Compound	Symmetry	Case	experiment	Functional	Remark	Volume [Å³ per atom]
SrCaF4	Cmmm	-	-	PBEsol	-	17.4
ZrTi2CuIn2	I4/mmm	-	-	r2SCAN+SOC	-	18.3
VFe3	Pm-3m	-	-	r²SCAN	doubtful	12.0
CuGaW2O6	R3	-	-	rVV10+U	-	11.2
HfS3	P2_1/m	uniaxial strain ε = +2% along [100]	-	rVV10	-	21.3
RbScCdF6	P312	-	-	r2SCAN+SOC	-	18.7
Nb2O2I3Br	P1	-	-	HSE06+D3(BJ)	-	24.7
α-Bi2O3	-	-	volume = 16.47 Å³/atom (diffraction)	r²SCAN	-	16.7
CdPt5P	P4/mmm	-	-	PET-OMat-S (machine-learned potential)	-	16.1
Sr2AlAsO6	Fm-3m	-	-	PBEsol	-	10.7
LaLuCu2O2Te2	P4mm	-	-	HSE06	-	19.4
TiNb3	Fm-3m	-	-	r²SCAN	-	17.7
Rh5Sn	R32	-	-	PBEsol	-	14.4
Pt2GeO6	C2/m	-	-	r2SCAN+rVV10	-	11.4
In2SnTeO8	Cmmm	-	-	r2SCANh	-	12.3
CuSi2P3	Imm2	at a pressure of 12 GPa	-	PET-OMAD-S (machine-learned potential)	-	16.1
CsAgPo	P4/nmm	-	-	PET-MAD-S 1.6 (machine-learned potential)	-	38.0
MoAl3Cu2	P4/mmm	-	-	EAM (force field)	doubtful: it relaxed to a cell whose proportions differ from the given one's by over 8%	15.6
TiIrCu2	P4/nmm	-	-	HSE06	-	13.6
In4PAsSb2	Pmm2	at a pressure of 1.5 GPa	-	r²SCAN	-	30.1
Sc3GaO	Pmmm	-	-	MS2	-	16.9
CdSe	P3_121	-	CdSe (P63mc): volume = 28.05 Å³/atom (diffraction)	Stillinger-Weber (force field)	doubtful	26.7
Ba3NiO4	R-3c	uniaxial strain ε = +2.4% along [11-20]	-	r²SCAN	-	18.6
MoPt2Ni	P4/mmm	-	-	PBEsol	-	14.0
IrPt3Rh4	R-3m	at a pressure of 3 GPa	-	r2SCAN+SOC	-	14.2
AuO	P4_2/mmc	-	-	MACE-MPA-0 (machine-learned potential)	-	15.3
HfZr2C3	P3m1	-1.6% biaxial strain in the (0001) plane	-	r²SCAN	-	16.0
Ba2AuSb	Fm-3m	-	-	PBEsol+D3	-	33.0
Ba3CaS4	Cmmm	-	-	SevenNet-l3i5 (machine-learned potential)	-	31.1
HgMg2S2Se	R3m	-	-	r²SCAN	-	24.9
Mg2ScCu	F-43m	-	-	rev-vdW-DF2	-	18.9
Sc2S2Se	Immm	-	-	LDA	-	21.3